GGA-PBEsol run on BP [P63/mmc] finished: cell volume per atom = 10.1 Å3/atom; vs experiment: BP (F-43m): volume = 11.68 Å³/atom (diffraction)
SCAN run on CsCl-type PdAl finished: cell volume per atom = 13.9 Å3/atom
r²SCAN run on TiAlMoNi [Cmm2] finished: cell volume per atom = 14.0 Å3/atom
rVV10 run on AgAuSn4 [P4/mmm] finished: cell volume per atom = 27.1 Å3/atom